| compound | space group | case | experimental value | method | remark | maximum spin magnetic moment on a single atom [μ_B] |
|---|---|---|---|---|---|---|
| hexagonal Co3Y2Ge | P63/mmc | (10-10)-oriented surface, film 9.0 angstroms in thickness | - | HSE12s | doubtful: the cells may be in different spin or electronic states, so their differences needn't come from the stated change | 2.191 |
| tetragonal TaPO5 | P4/nmm | neutral Ta vacancy (VTa), 28-atom supercell | - | DD-RSH-CAM | doubtful: differences from other cells or methods may come from unequal k-meshes, smearings or other settings | 1.897 |
| orthorhombic Zn2MnN3 | Cmc21 | (100)-oriented surface, film 9.4 angstroms in thickness | - | r2SCAN+rVV10 | not the ground state | 1.724 |
| MnBiO4 | I41/amd | (110) surface, 7.7 Å film | - | r2SCAN+rVV10 | - | 2.247 |
| monoclinic Cu2Ag2TeO6 | C2/m | (010)-oriented surface, film 13.2 angstroms in thickness | - | HSE06 hybrid DFT | not the ground state | 0.755 |
| stibnite Sb2S3 | Pnma | Mo-on-Sb substitution (MoSb) (5-fold site), 1 in every 16 substituted | - | r2SCAN+rVV10 | doubtful | 1.981 |
| monoclinic FeMgF4 | C2/c | (001)-oriented surface, film 7.1 angstroms in thickness | - | GGA-PBEsol | - | 3.424 |
| double perovskite CrCa2SbO6 | - | - | ordered moment = 2.564 μB (for Cr, 2 K, neutron powder diffraction) | WC | - | 2.643 |
| monoclinic MnMgCd6S4Se4 | P2/m | - | - | HSE06 hybrid DFT | - | 4.471 |
| rhombohedral CoPtO2 | R-3m | Re-on-Co substitution (ReCo), 1 in every 7 substituted | - | BEEF-vdW | - | 2.043 |
| orthorhombic OsBr4 | Cmmm | - | - | mBEEF | - | 1.385 |
| hexagonal AlGd3MgS7 | P63 | - | - | GGA-PBEsol | - | 6.925 |
| rhombohedral MoSr3O6 | R-3 | neutral O vacancy (VO) (site 1 of 2), 40-atom supercell | - | HSE06 hybrid DFT | doubtful: two programs disagree under PBEsol | 0.582 |
| rhombohedral V2ZnMg3O8 | R-3m | - | - | BEEF-vdW | - | 0.980 |
| VMo2NbSe8 | P-6m2 | Cl substituting for Se (site 4 of 4), 1 in 24 | - | r2SCAN+D3(BJ) | - | 1.121 |
| double perovskite MnCoY2O6 | - | (010)-oriented surface, film 11.1 angstroms in thickness | - | HSE12s | - | 2.951 |
| rhombohedral CuAgF6 | R-3 | (10-10)-oriented surface, film 6.1 angstroms in thickness | - | optPBE-vdW | - | 0.756 |
| 1T-VBr2 | - | - | - | MS0 | not the ground state | 2.681 |
| triclinic FeCs4O3 | P-1 | - | - | r2SCAN+rVV10 | - | 3.288 |
| monoclinic TaVO4 | P21/c | (001)-oriented surface, film 5.0 angstroms in thickness | - | HSE06 hybrid DFT | - | 1.583 |
| C14 Laves phase Ni2U | - | (10-10)-oriented surface, film 12.6 angstroms in thickness | - | GGA-PBEsol | doubtful | 1.422 |
| Y2AlFeI2 | Cm | - | - | HSE06+D3(BJ) | - | 2.813 |
| rhombohedral CrScS3 | R-3 | - | - | mBEEF | - | 3.038 |
| PbFCl-type NdSF | - | (001)-oriented surface, film 6.8 angstroms in thickness | - | HSE06 hybrid DFT | - | 2.841 |
| D03 Fe3Ge | - | - | Fe3Ge (Pm-3m): ordered moment = 2.2 μB (for Fe, magnetization and Mossbauer spectroscopy) | GGA-PBEsol | - | 2.563 |
| hexagonal MnBaCO3F2 | P63/m | - | - | r2SCAN+rVV10 | - | 4.301 |
| tetragonal MoHfO4 | I41/amd | - | - | DFT-LDA | - | 1.671 |
| Li4IrO4 | I4/m | (101) surface, 9.8 Å film | - | r2SCAN+D3(BJ)-ATM | not the ground state | 1.461 |
| monoclinic CrTl2AgCl6 | C2/m | - | - | r2SCAN+rVV10 | - | 2.837 |
| MnPtSe2S2 | P2/m | - | - | LDA (VWN)+U | not the ground state | 3.743 |
| trigonal AlFeCu2O4 | P-3m1 | (11-20)-oriented surface, film 7.0 angstroms in thickness | - | r2SCAN meta-GGA | - | 3.999 |
| trigonal Fe2SrBa3O9 | P-3m1 | - | - | MS-B86bl | not the ground state | 2.335 |